Simulation summary

Compound	Space group	Method	Result	observed
MgSnF₄	Cmc2₁	r2SCAN shifted to the HSE06 gap	n(0) 1.65; optical permittivity ε_opt 2.73; n at 589 nm 1.68; long-wavelength Δn 0.017; birefringence Δn at 589 nm 0.018; V-number 33	-
Rh4Sn3Te	Pm	r²SCAN	Rh 4d electron count per atom (filled states) 8.5; Rh 4d-band center vs. EF (occupied states) -2.49 eV; Sn 5s electron count per atom (filled states) 1.4; Sn 5s-band center vs. EF (occupied states) -7.71 eV; Sn 5p electron count per atom (filled states) 2.5; Sn 5p-band center vs. EF (occupied states) -3.35 eV	-
BaMgBr₄	I4₁/a	r2SCAN+rVV10	magnitude of the Mg quadrupole coupling constant 2.92 MHz; highest pure quadrupole resonance frequency of magnesium 0.875 MHz; electric field gradient (EFG) Vzz at bromine nuclei 13.7 ×10²¹ V/m²; Br quadrupolar asymmetry parameter ηQ 0.62; magnitude of the Br quadrupole coupling constant 102 MHz; highest pure quadrupole resonance frequency of bromine 54.2 MHz	-
Ti₂SiN	P6₃/mmc	r²SCAN	mean Bader effective charge QB of Ti 1.49 e; mean Bader effective charge QB of Si -1.13 e; mean Bader effective charge QB of N -1.85 e	-
delafossite AgCrO2	R-3m	GW (G0W0@r2SCAN)	computed lowest direct bandgap 2.76 eV; computed SOC-corrected band gap 2.47 eV; spectral weight of the quasiparticle peak at the VBM 0.70; Z factor at the conduction band edge 0.75	smallest direct gap 2.9 eV (powder, diffuse reflectance), band gap 1.68 eV
copper molybdate	P1̄	r²SCAN	hole mass mh at 16° off the b-axis 8.7 m₀; hole eff. mass (11° from c) 14 m₀	-
Sr2TaO3N	Immm	r²SCAN	me* 0.30 m₀	-
LaZn	Cmcm	r²SCAN	interband contribution to ε2 at 3 eV 5.6; interband contribution to ε2 at 5 eV 6.0	-